Simulation summary

ZrTiN2I2 (Pmmn), spin polarisation off / r²SCAN+rVV10 / volume 22 Å³ per atom
Li2CoSiO4 (Pc), double counting: following, kelvin: 600 / PBEsol+DMFT at 600 K / site-averaged persistent magnetic moment μ_Co in DMFT 2.9 Bohr magnetons
Sr2MnGaO5 (Ima2) / r²SCAN+U+rVV10 / largest atomic magnetic moment 3.24 Bohr magnetons / magnetisation μ_0M 0.00 T / energy of the lowest non-ferromagnetic order relative to the ferromagnetic state -34 meV per magnetic atom; vs measured: ordered moment 3.16 μB (for Mn, neutron powder diffraction)
Fe3Ni (Pm-3m) / r²SCAN / largest atomic magnetic moment 3.04 Bohr magnetons / magnetisation μ_0M 2.35 T / unsigned degree of spin polarisation at E_F 64 % / energy of the lowest non-ferromagnetic order relative to the ferromagnetic state 86.9 meV per magnetic atom